Calculated properties

r2SCAN+rVV10 run on trigonal Sr2C6P (space group P-3m1) finished: minimum ħω_p over polarizations = 1.37 eV, solar absorptivity of a planar surface = 62 %, Q_LSP (−ε′/ε″) at 633 nm = 0.00, reflectivity at 633 nm = 16 %, visible light transmittance of a film 10 nm thick = 74 %, 633 nm reflectivity contrast between light polarizations = 11 points
DFT-r2SCAN run on tetragonal NiAl5 (space group I4/mcm) finished: 300 K resistivity of 8-nm-wide square nanowires calculated with the r²SCAN functional = 20.9 micro-ohm cm
DFT-r2SCAN run on rhombohedral Rb3TmU3O12 (space group R-3m), temperature: 300 finished: largest eigenvalue of κ_lat (r2SCAN, phonon BTE, T = 300 K) = 4.28 W m-1 K-1, mean κ_lat at 300 K with no phonon–isotope scattering (r2SCAN phonon BTE) = 3.90 W m-1 K-1, 4ph scattering rate Γ_4ph normalised by the total rate for heat-carrying modes at 300 K (BTE with r2SCAN force constants) = 7 %, phonon MFP at 50% of cumulative κL at 300 K from the Boltzmann transport equation with r2SCAN = 18.7 nm
DFT-r2SCAN run on tetragonal BaNi2Si2 (space group I4/mmm) finished: magnetization M = 0.00 μB per atom
a calculation of effective masses (r2SCAN on HSE06's structure, without spin-orbit coupling) run on NaLaO2 (space group I41/amd) finished: magnitude of the exchange splitting of the valence band edge = 0.00 eV
DFT-r2SCAN run on Nb3Ir3As4 (space group R3m) finished: magnetization M = 0.00 μB per atom
DFT-r2SCAN run on Rb2Al2O(BO3)2 (space group P-31c) finished: mean atomic volume = 14.7 Å³/atom [observed: Rb2Al2O(BO3)2 (P21/c): volume = 14.91 Å³/atom (293 K, diffraction)]
DFT-r2SCAN run on CuBe2GaS4 (space group I-42m) finished: formation energy = -0.94 eV/atom
r2SCAN+rVV10 run on orthorhombic sulphur dichloride (space group Aea2) finished: formation energy = -0.22 eV/atom
DFT-r2SCAN run on orthorhombic Na3PtH3Cl (space group Pmmm) finished: mean atomic volume = 15.1 Å³/atom
GW (G0W0@r2SCAN) run on cubic rhenium sulfide selenide (space group F-43m), start: r²SCAN finished: calculated band gap = 1.14 eV [observed: ReSeS (alloy, P-1): optical gap = 1.39 eV (exciton peak in optical absorption)]
DFT-r2SCAN run on cubic YMgHgCd (space group F-43m) finished: 300 K resistivity of 8-nm-wide square nanowires calculated with the r²SCAN functional = 23.3 micro-ohm cm
r2SCAN+rVV10 run on CaNb2O6 (space group C2/m) finished: formation energy = -3.14 eV/atom [observed: CaNb2O6 (Pbcn): formation enthalpy = -2664 kJ/mol (powder, 298.15 K)]
DFT-r2SCAN run on rhombohedral YAgS2 (space group R-3m) finished: mean atomic volume = 21.4 Å³/atom
an independent-particle absorption spectrum (r2SCAN, shifted to HSE06's gap) run on monoclinic K2Hg3Sn2F12 (space group C2/m), gap: HSE06, wavelength: 589, thickness: 500 finished: calculated energy of the absorption threshold above the fundamental gap = 0.13 eV, optical constant n at 589 nm = 1.89, 589 nm birefringence = 0.594
DFT-r2SCAN run on YbCuSn (space group P63mc) finished: calculated band gap = 0.00 eV
DFT-r2SCAN run on CsYZnTe3 (space group Cmcm) finished: crystal density = 5.02 g/cm³, energy above the convex hull of competing phases = -22 meV/atom, cohesive energy (E_coh) = 3.50 eV/atom [observed: density = 5.229 g/cm³ (orthorhombic, 153 K, calculated from X-ray cell)]
DFT-r2SCAN run on Tl2Te3 (space group Pnma) finished: calculated minimum direct energy gap = 0.63 eV [observed: Tl2Te3 (C2/c): band gap = 0.68 eV]
DFT-r2SCAN run on monoclinic LiLaSb2 (space group P2_1/m) finished: formation energy = -1.06 eV/atom
DFT-r2SCAN run on cubic ZrNiPb (space group F-43m) finished: formation energy = -0.50 eV/atom
the Bethe-Salpeter equation (on r2SCAN's bands) run on trigonal silver chloroplatinate (space group P-31m) finished: S1 exciton binding energy (BSE) = 0.251 eV, energy of the first bright exciton relative to the lowest singlet exciton = 119 meV, total oscillator strength f_tot of the first bright exciton = 1.22 per nm³, singlet–triplet exchange splitting of the lowest exciton = 151.5 meV
DFT-r2SCAN run on CsLaS6 (space group P4/nbm) finished: magnetization M = 0.00 μB per atom
r2SCAN+rVV10 run on tetragonal RbInBr2 (space group P4/mmm) finished: crystal density = 4.00 g/cm³, cohesive energy (E_coh) = 2.93 eV/atom
r2SCAN+rVV10 run on orthorhombic ScHf2Os3Si3 (space group Amm2) finished: crystal density = 12.65 g/cm³, energy above the convex hull of competing phases = 7 meV/atom, cohesive energy (E_coh) = 7.32 eV/atom, total DOS at the Fermi energy = 0.24 per eV per atom